Simulation summary

Experiment gives NbCl4 (C2/m) a formation enthalpy of -694.5 kJ/mol (298 K). According to r2SCAN+rVV10, monoclinic niobium tetrachloride (space group C2/m) has a ΔH$_f$ of -1.62 eV atom⁻¹. At the r2SCAN level, LaPd2O4 (space group I41/a) shows a ΔH$_f$ of -1.77 eV atom⁻¹. At the r2SCAN level, tetragonal BaZn$_2$As$_2$ shows a ΔH$_f$ of -0.81 eV atom⁻¹. At the r2SCAN+U+rVV10 level, tetragonal thallium iron chloride (Tl$_3$FeCl$_5$) (space group I422) shows a ΔH$_f$ of -1.17 eV atom⁻¹. At the r2SCAN+U+rVV10 level, monoclinic francium iron chloride (FrFeCl$_3$) (space group C2/c) shows a ΔH$_f$ of -1.71 eV atom⁻¹. At the r2SCAN+rVV10 level, CsMnP (space group P4/nmm) shows a ΔH$_f$ of -0.69 eV atom⁻¹. Measurements on Ga2Te3 (α, F-43m) find a formation enthalpy of -239 kJ/mol. At the r2SCAN+rVV10 level, tetragonal gallium(III) telluride (space group I4$_1$md) shows a ΔH$_f$ of -0.35 eV atom⁻¹. Experimentally, CeSiO4 (I41/amd) has a formation enthalpy of -1972 kJ/mol (powder, 298 K, oxide melt solution calorimetry). At the r2SCAN level, zircon-type cerium(IV) silicate shows a ΔH$_f$ of -3.35 eV atom⁻¹. According to r2SCAN+U, Fe3F8·2H2O (space group P-1) has a ΔH$_f$ of -2.08 eV atom⁻¹. At the r2SCAN+U level, trigonal ZnMnTeO$_6$ (space group P$\bar{3}$1c) shows a ΔH$_f$ of -1.53 eV atom⁻¹. According to r2SCAN, monoclinic Mg$_6$Se$_5$S (space group C2/m) has a ΔH$_f$ of -1.49 eV atom⁻¹. As measured, LaBr3 (P63/m) has a formation enthalpy of -907.09 kJ/mol (298 K). At the r2SCAN+rVV10 level, hexagonal lanthanum bromide (space group P6$_3$/m) shows a ΔH$_f$ of -2.30 eV atom⁻¹. According to r2SCAN+U, Sr3CoO5 (space group I4/mcm) has a ΔH$_f$ of -2.43 eV atom⁻¹. According to r2SCAN, monoclinic scandium rhodium carbide (Sc$_3$RhC$_4$) (space group C2/m) has a ΔH$_f$ of -0.62 eV atom⁻¹. According to r2SCAN, triclinic KNd(SO$_4$)$_2$ (space group P$\bar{1}$) has a ΔH$_f$ of -2.26 eV atom⁻¹. At the r2SCAN+U+rVV10 level, orthorhombic titanium oxybromide (space group Pmmn) shows a ΔH$_f$ of -2.44 eV atom⁻¹. At the r2SCAN level, Er3CuSiS7 (space group P63) shows a ΔH$_f$ of -1.75 eV atom⁻¹. At the r2SCAN level, tetragonal barium tin oxide (Ba$_3$SnO$_5$) (space group I4/mcm) shows a ΔH$_f$ of -2.53 eV atom⁻¹. According to r2SCAN, cubic uranium dinitride (space group Fm$\bar{3}$m) has a ΔH$_f$ of -1.56 eV atom⁻¹. According to r2SCAN, tetragonal europium copper antimonide (EuCu$_2$Sb$_2$) (space group P4/nmm) has a ΔH$_f$ of -0.51 eV atom⁻¹. At the r2SCAN+U level, monoclinic samarium manganese titanium oxide (Sm$_2$MnTiO$_6$) (space group P2$_1$/c) shows a ΔH$_f$ of -3.39 eV atom⁻¹. At the r2SCAN level, hexagonal intermetallic HfPtAl (space group P$\bar{6}$2c) shows a ΔH$_f$ of -1.12 eV atom⁻¹. According to r2SCAN+rVV10, NiPS3 (space group C2/m) has a ΔH$_f$ of -0.43 eV atom⁻¹. According to r2SCAN, Cu4O(AsO4)2 (space group P-1) has a ΔH$_f$ of -1.02 eV atom⁻¹. Experimentally, BaC2 (I4/mmm) has a formation enthalpy of -18 kcal/mol, or -0.26 eV/atom (298 K). According to r2SCAN, monoclinic barium carbide (space group C2/c) has a ΔH$_f$ of -0.09 eV atom⁻¹. According to r2SCAN, orthorhombic intermetallic Mn$_2$CoGa (space group Imm2) has a ΔH$_f$ of -0.24 eV atom⁻¹. According to r2SCAN, Nb2O3 (space group R-3) has a ΔH$_f$ of -2.59 eV atom⁻¹. According to r2SCAN+U, monoclinic manganese gallium oxide (Mn$_3$Ga$_2$O$_8$) (space group C2/m) has a ΔH$_f$ of -2.02 eV atom⁻¹. According to r2SCAN, ZnMoN2 (space group P63/mmc) has a ΔH$_f$ of -0.42 eV atom⁻¹. According to r2SCAN+U, NiPt3O6 (space group Cmmm) has a ΔH$_f$ of -0.82 eV atom⁻¹. According to r2SCAN, orthorhombic Si$_2$(CN$_2$)N$_2$ (space group Aea2) has a ΔH$_f$ of -0.77 eV atom⁻¹. At the r2SCAN level, tetragonal aluminum antimonate (space group I4$_1$md) shows a ΔH$_f$ of -2.31 eV atom⁻¹.